Calculations on La3Nb2Ge2 (space group Cmcm, No. 63) with r²SCAN yield a cell volume per atom of 26.5 Å3/atom.

Calculations on RuIrO5 (space group P21/c, No. 14) with r2SCAN+rVV10 yield a cell volume per atom of 11.2 Å3/atom.

With r2SCAN+U, we obtain for NiSc2O4 (space group Pnma, No. 62) a cell volume per atom of 10.5 Å3/atom.

With r2SCAN+U+rVV10, we obtain for FeIn2GaO6 (space group Pmma, No. 51) a cell volume per atom of 11.6 Å3/atom.

Calculations on CuGa2Si2N5 (space group P21, No. 4) with r²SCAN yield a cell volume per atom of 10.4 Å3/atom.

Calculations on Ba2SmMgN3 (space group C2/m) with r2SCAN+rVV10 yield a cell volume per atom of 21.0 Å3/atom.

With r²SCAN, we obtain for HoFeC (space group P42/mmc, No. 131) a cell volume per atom of 15.6 Å3/atom.

With r2SCAN+U, we obtain for TiIrF5 (space group P4/m, No. 83) a cell volume per atom of 18.0 Å3/atom.

Calculations on InSn2Sb (space group R3m, No. 160) with r2SCAN+rVV10 yield a cell volume per atom of 35.0 Å3/atom.

Calculations on Sc3O5 (space group P1, No. 1) with r²SCAN yield a cell volume per atom of 12.2 Å3/atom.

Calculations on Ti4Te5 (space group P-1, No. 2) with r2SCAN+rVV10 yield a cell volume per atom of 24.6 Å3/atom.

With r²SCAN, we obtain for CaMg5Bi3 (space group P2/m) a cell volume per atom of 28.8 Å3/atom.

Calculations on LiAg4Fe3F14 (space group R-3m) with r²SCAN yield a cell volume per atom of 13.2 Å3/atom.

Calculations on Ti2FeB6 (space group P6/mmm, No. 191) with r²SCAN yield a cell volume per atom of 8.2 Å3/atom.

Calculations on BiVSiO6 (space group P-1, No. 2) with r2SCAN+rVV10 yield a cell volume per atom of 13.9 Å3/atom.

With r²SCAN, we obtain for MnCo2Ir (space group P4/mmm, No. 123) a cell volume per atom of 12.4 Å3/atom.

Calculations on Mn(SO4)F (space group C2/c, No. 15) with r2SCAN+U yield a cell volume per atom of 11.8 Å3/atom.

Calculations on MnPd2Al2 (space group I4mm, No. 107) with r²SCAN yield a cell volume per atom of 14.5 Å3/atom.

Calculations on Ni3AgAs3 (space group Imma, No. 74) with r2SCAN+rVV10 yield a cell volume per atom of 14.6 Å3/atom.

With r2SCAN+U, we obtain for MgBe4O5 (space group Cmc21) a cell volume per atom of 7.5 Å3/atom.

Calculations on ZnO2 (space group Pa-3) with r2SCAN+U yield a cell volume per atom of 9.6 Å3/atom.

Calculations on Hf3Si5 (space group Fdd2, No. 43) with r²SCAN yield a cell volume per atom of 16.3 Å3/atom.

With r²SCAN, we obtain for Ba4MnFeWSbO12 (space group P42mc, No. 105) a cell volume per atom of 13.8 Å3/atom.

With r2SCAN+rVV10, we obtain for Fe2AuAs (space group Pnma, No. 62) a cell volume per atom of 14.7 Å3/atom.

Calculations on AsTeS (space group P-1, No. 2) with optB86b-vdW yield a cell volume per atom of 27.1 Å3/atom.

With r²SCAN, we obtain for Ta2Fe3Ge (space group P63/mmc) a cell volume per atom of 13.6 Å3/atom.

Calculations on Sb2Po2Te (space group P-3m1, No. 164) with r2SCAN+rVV10 yield a cell volume per atom of 34.6 Å3/atom.

With r2SCAN+rVV10, we obtain for HfIrSiTe6 (space group P21/m, No. 11) a cell volume per atom of 28.1 Å3/atom.

Calculations on Fe2RuO6 (space group P42/mnm, No. 136) with r2SCAN+U yield a cell volume per atom of 10.4 Å3/atom.

Calculations on HfPtSi (space group Pnma, No. 62) with r²SCAN yield a cell volume per atom of 16.0 Å3/atom. Experimentally, it has a volume of 15.91 Å³/atom (diffraction).

With r2SCAN+rVV10, we obtain for MnZrSe3 (space group Fddd, No. 70) a cell volume per atom of 23.5 Å3/atom.

Calculations on W3Sn2 (space group Pmma, No. 51) with r²SCAN yield a cell volume per atom of 23.0 Å3/atom.